Simulation summary

| Formula | Space group | Case | Method | Mean atomic volume [Å^3/atom] | observed |
|---|---|---|---|---|---|
| CdZn3S4 | R3m | P = 3 GPa | HSE06 | 20.5 | - |
| W2S | P4/nmm | - | optB88-vdW | 16.7 | - |
| Cs2HgSe2 | I4/mmm | - | PET-OMat-S (machine-learned potential) | 49.9 | Cs2HgSe2 (Pbam): volume = 39.83 Å³/atom (100 K, diffraction) |
| CaSrICl3 | R3m | - | r2SCAN | 31.7 | - |
| In2CdF4 | I4/mmm | +3.6% biaxial strain in the (001) plane | LDA | 16.3 | - |
| SrRhSb | P6_3/mmc | - | BEEF-vdW | 27.4 | - |
| Cd2Pb2S3Te | R3m | - | PET-OMAD-S+D3(BJ) (machine-learned potential) | 30.7 | - |
| AuAgIn4 | P4/mmm | - | WC | 23.4 | - |
| Pt2Mo-type MoNi2 | Immm | - | r2SCAN | 12.0 | - |
| MgZrZnSn | Pmmm | - | PET-MAD-S 1.6 (machine-learned potential) | 19.7 | - |
| orthorhombic BaF2 | Pnma | - | optB88-vdW | 18.0 | BaF2 (Fm-3m): volume = 19.86 Å³/atom (diffraction) |
| In5GaS8 | I-4 | ε_[110] = +1%, uniaxial | r2SCAN+D3(BJ)-ATM | 23.1 | - |